Simulation summary

Within HSEsol, K2Mo3O10 [C2/c, monoclinic] is found to have an ε∞ of 2.98.
In the lab, LaN (Fm-3m) shows a volume of 18.30 Å³/atom (diffraction). Within DFT-PBEsol, rock-salt LaN [Fm-3m] is found to have a volume per atom of 18.1 Å³/atom.
LiSrAl3N4 [P-1, triclinic] was studied in rev-vdW-DF2, where its ΔHf equals -1.32 eV/atom.
Within vdW-DF2, Ni2ZrAl [Fm-3m] is found to have a spin moment of nickel of 0.00 Bohr magnetons.
Within LAK, Ba3Bi2TeO9 [P-3c1, trigonal] is found to have a calculated smallest direct band-gap energy Eg,dir of 2.96 eV.
BiPS4 [Ibca, orthorhombic] (on the r2SCAN+rVV10 structure) was studied in mBJ, where its calculated smallest direct band-gap energy Eg,dir equals 2.14 eV.
Experiment gives BaSnO3 (Pm-3m) a bulk modulus of 146 GPa (cubic, ceramic). Within r2SCAN+rVV10, cubic BaSnO3 [Pm-3m] is found to have a K0 of 164 GPa.
CoTa2O6 [P42/mnm] was studied in revPBE+D3 (remark: D3 may have made this false; in its own antiferromagnetic order), where its net magnetization equals 0.00 μ_B/atom.